DFT results

SnF$_4$ in I4/mmm, No. 139 by optB88-vdW => V/N 13.4 Å³/atom; vs experiment: volume = 13.01 Å³/atom (diffraction)
FeGa$_3$ in P4$_2$/mnm, No. 136 by BLYP => V/N 17.1 Å³/atom; vs experiment: volume = 16.12 Å³/atom (diffraction)